| Crystal | Space group | Case | Theory | Remark | Result | measured |
|---|---|---|---|---|---|---|
| monoclinic W2MoC3 | Cm | - | SCAN | - | average DOS within approximately ±0.4 eV of the Fermi level 0.165 states/eV per atom | - |
| A15 Mo3Al | - | Mn_Al defect, x_Mn = 25% | GGA-PBE | - | unit-cell edge length a 4.965 Å; ⟨dNN⟩ (dopant site, 12-fold coordination) 2.763 Å; lattice volume change on a per-atom basis -0.237 % | - |
| TaMo3N4 | P-3m1 | - | GGA-PBEsol | without LO-TO splitting | maximum zone-center phonon frequency (no LO-TO splitting) 610 cm^-1 | - |
| trigonal NbWMo2S8 | P3m1 | Bi_Mo defect (site 2 of 2), sublattice concentration 1/6 | PBE+D3(BJ) | - | substitution energy 5.33 eV | - |
| tetragonal PbO | P4/nmm | - | HSE | - | calculated band gap 2.02 eV | band gap 1.96 eV (α, direct) |
| Zr2Ti3N5 | C2/m | neutral Ti-on-Zr antisite, 30-atom cell | r²SCAN | - | mean outward displacement of first-shell atoms from the defect site -0.050 Å; maximum host-atom displacement Δr_max 0.061 Å | - |
| monoclinic ZrTiO4 | C2/m | (100)-oriented surface, 12.1 Å slab | GGA-PBEsol | - | average nearest-neighbor distance ⟨dNN⟩ 1.911 Å; extent of the slab's atomic coordinates along the surface normal 10.56 Å; shortest interatomic contact 1.798 Å | - |
| Nb2C | P-3m1 | P substituting for C, 1 in 9 | GGA-PBE | - | unit-cell edge length a 3.173 Å; unit-cell parameter c 5.000 Å; ⟨dNN⟩ (dopant site, 6-fold coordination) 2.348 Å; lattice volume change on a per-atom basis 2.765 % | - |
| Pb4Zn2SeTe5 | Pm | P substituting for Te (site 4 of 5), 10% P | PBEsol+U | doubtful | total magnetization of the cell 0.439 Bohr magnetons; maximum spin magnetic moment on a single atom 0.062 Bohr magnetons | - |
| tetragonal LiH2N | - | V_Li⁰ defect (4-fold site), 32-atom host supercell | GGA-PBEsol | - | mean outward displacement of first-shell atoms from the defect site 0.131 Å; maximum host-atom displacement Δr_max 0.415 Å | - |
| tetragonal Pb3S2Se | I4/mmm | (110)-oriented surface, 11.9 Å slab | GGA-PBEsol | - | EA 3.40 eV | - |
| monoclinic In4Te5S | Cm | - | GGA-PBEsol | - | conduction-band effective mass 0.09 m0 | - |
| SrGaSiH | P3m1 | (11-20) surface, 6.3 Å film | HSE06@PBE | - | ionisation energy 4.13 eV | - |
| tetragonal SnPbSeS | I-4m2 | - | PET-OMAD-S (machine-learned potential) | - | highest phonon frequency at q = 0 for the cell used in the calculation 197.8 cm^-1 | - |
| In2S3 | R-3c | - | GGA-PBE | - | unit-cell edge length a 6.666 Å; unit-cell parameter c 17.89 Å; density 4.715 g/cm3; average nearest-neighbor distance ⟨dNN⟩ 2.594 Å; shortest interatomic contact 2.594 Å | a = 6.561, c = 17.57 Å (diffraction); In2S3 (I41/amd): density 4.63 g/cm³ |
| Ag | - | (111)-oriented surface, 9.6 Å slab | r²SCAN+rVV10 | - | vacuum work function 4.49 eV | work function 4.6 eV (fcc, (111) face, 300 K, UPS secondary electron cutoff) |
| scheelite-type LuVO4 | - | - | GGA-PBE | - | calculated band gap 2.49 eV | LuVO4 (I41/amd): optical gap 3.76 eV (at an unstated temperature, by optical absorption, on a single crystal) |
| LiF | - | - | GGA-PBEsol | - | calculated largest spacing between adjacent energy levels near the Fermi level 9.039 eV; calculated E_LUMO − E_HOMO 9.039 eV | band gap 13.6 eV (NaCl structure) |
| rhombohedral Ru2CoNiAl4 | R-3m | Co_Ni⁰ defect, 32-atom host supercell | GGA-PBEsol | - | mean outward displacement of first-shell atoms from the defect site -0.029 Å; maximum host-atom displacement Δr_max 0.029 Å | - |
| Mo2S3Se | C2/m | sheet, 3 layers | r²SCAN | doubtful | EA 4.09 eV | - |
| orthorhombic WCoB | Pnma | (001)-oriented surface, 9.8 Å slab | GGA-PBE | doubtful: it includes the strain energy of another functional's geometry | surface energy per unit area 4.03 J/m² | - |
| ReWS2Se2 | Pm | - | LDA | doubtful: it includes the strain energy of another functional's geometry | ΔE_mix vs. R3m WSSe and R3m ReSSe -1.531 meV atom⁻¹ | - |
| beta-Si3N4 | P63/m | C substituting for N (site 1 of 2), 1 in 16 | GGA-PBEsol | - | unit-cell edge length a 7.648 Å; unit-cell parameter c 2.929 Å; ⟨dNN⟩ (dopant site, 3-fold coordination) 1.803 Å; lattice volume change on a per-atom basis 1.310 % | - |
| NiCu5 | C2/m | (100) surface, 8.2 Å film | r²SCAN+rVV10 | - | average DOS within approximately ±0.2 eV of the Fermi level 0.431 states/eV per atom | - |
| monoclinic ScAlN2 | C2/m | (010)-oriented surface, 7.6 Å slab | MACE-MPA-0+D3(BJ) (machine-learned potential) | - | surface energy per unit area 3.05 J/m² | - |
| rhombohedral Cs2O | R-3m | (11-20)-oriented surface, 4.2 Å slab | GGA-PBE | - | EA 1.35 eV | Cs2O (R-3m): electron affinity 0.6 eV (approximate) |
| orthorhombic Ge2SSe | Pmc2_1 | nanosheet, 2 layers thick | GLLB-SC | - | calculated band gap 1.97 eV | bulk Ge2SSe (alloy, Pnma): band gap 1.38 eV (polarised absorption and photoreflectance) |
| defect chalcopyrite HgIn2Te4 | - | - | r²SCAN | - | unit-cell edge length a 6.358 Å; unit-cell parameter c 12.57 Å | a = 6.186, c = 12.37 Å (defect chalcopyrite, 298 K, structure assignment marked uncertain) |
| AlSb | F-43m | (110) surface, 13.1 Å film | HSE06@PBE | - | calculated smallest valence-to-conduction band gap at the same k-point 1.868 eV | bulk AlSb (F-43m): smallest direct gap 2.22 eV |
| ScInAlN3 | P3m1 | - | GGA-PBEsol | - | modulus of rigidity (Hill average) 127.4 GPa; isotropic Young's modulus in the Voigt–Reuss–Hill (VRH) scheme 318.6 GPa; elastic stiffness coefficient c11 406.8 GPa; elastic stiffness coefficient c12 133.8 GPa; elastic stiffness coefficient c13 98.98 GPa | - |
| orthorhombic HfTiZr2O8 | C222 | - | r²SCAN | doubtful: the cell and its end members may not have kept one structure | ΔE_mix vs. I-4m2 HfZrO4 and I-4m2 TiZrO4 3.928 meV atom⁻¹ | - |
| rhombohedral AlGaS3 | R3c | - | GGA-PBEsol | - | θD from elastic constants 454.3 K | - |